rucklidgeite (PbBi2Te4) (R-3m); HSE06; computed Eg^dir 0.94 eV
CrICl₂ (C2/m); r²SCAN+U+rVV10; computed Eg^dir 1.91 eV
AgV3O8 (P21/m); HSE06; computed Eg^dir 2.68 eV; mass per unit volume 4.12 g/cm^3; E_compound − E_competing phases 8 meV atom⁻¹
Ba₃Y₄O₉ (barium yttrium oxide) (R3̄); HSE06; computed Eg^dir 5.06 eV [measured: Ba3Y4O9 (R3): band gap = 5.59 eV (powder, diffuse reflectance)]
cubic antiperovskite Sr₃AsN; HSE06; computed Eg^dir 1.24 eV; computed electronic band gap Eg with SOC included 1.21 eV
cubic CsSnBr3 (Pm-3m); HSE06; computed Eg^dir 0.68 eV
SrBe₂N₂ (strontium beryllium nitride) (I4/mcm); HSE06; computed Eg^dir 3.18 eV; computed electronic band gap Eg with SOC included 3.06 eV
BaCa₂O₃ (barium calcium oxide) (P3̄m1); HSE06; computed Eg^dir 4.07 eV; computed electronic band gap Eg with SOC included 3.85 eV
perovskite LaWN₃; HSE06; computed Eg^dir 2.31 eV; mass per unit volume 9.44 g/cm^3; E_compound − E_competing phases -56 meV atom⁻¹ [measured: smallest direct gap = 2.2 eV (powder)]
hematite (Fe₂O₃); r²SCAN+U+rVV10; computed Eg^dir 2.46 eV [measured: smallest direct gap = 2.58 eV (corundum, photoelectrochemical spectral response)]
Tm2MgTiO6 (P21/c); HSE06 (remark: 4f levels left out); computed Eg^dir 5.15 eV
BiTa₇O₁₉ (bismuth tantalum oxide) (P6̄c2); HSE06; computed Eg^dir 4.52 eV; computed electronic band gap Eg with SOC included 4.06 eV
Hg₃(BO₃)(PO₄) (Pna2₁); r2SCAN; computed Eg^dir 1.60 eV
Dy₂TeS₂ (Pnma); HSE06 (remark: 4f levels left out); computed Eg^dir 0.70 eV
Ba₅Sb₂O₂ (Pnma); HSE06; computed Eg^dir 1.62 eV; computed electronic band gap Eg with SOC included 1.44 eV; mass per unit volume 5.07 g/cm^3; E_compound − E_competing phases 18 meV atom⁻¹
BaTa2O6 (Pbam); HSE06; computed Eg^dir 5.09 eV [measured: BaTa2O6 (tetragonal, P4/mbm): band gap = 3.8 eV]
rh-In₂O₃; HSE06; computed Eg^dir 2.78 eV; computed electronic band gap Eg with SOC included 2.78 eV; mass per unit volume 7.27 g/cm^3; E_compound − E_competing phases 26 meV atom⁻¹ [measured: optical gap = 3.7 eV (corundum (α)), density = 7.311 g/cm³ (hexagonal); In2O3 (Ia-3): band gap = 2.6 eV]
Ag₈Au(BC₄N₄)₇(CN)₄ (Cm); HSE06; computed Eg^dir 4.23 eV
Cu₂TiSe₃ (copper titanium selenide) (C2/m); HSE06; computed Eg^dir 0.97 eV; computed electronic band gap Eg with SOC included 0.75 eV
GeMoO₄ (C2/m); HSE06; computed Eg^dir 1.73 eV; mass per unit volume 6.38 g/cm^3
Ba3Ga2O6 (I4/mmm); HSE06; computed Eg^dir 2.99 eV; computed electronic band gap Eg with SOC included 2.46 eV; mass per unit volume 6.36 g/cm^3; E_compound − E_competing phases 95 meV atom⁻¹
Gd₂Mo₃O₁₂ (gadolinium molybdenum oxide) (Pba2); HSE06; computed Eg^dir 5.11 eV
Ag₄CdGe₂S₇ (Cc); HSE06; computed Eg^dir 1.92 eV
SrMo₂O₅(SeO₃)₂ (P1̄); HSE06; computed Eg^dir 3.77 eV; computed electronic band gap Eg with SOC included 3.68 eV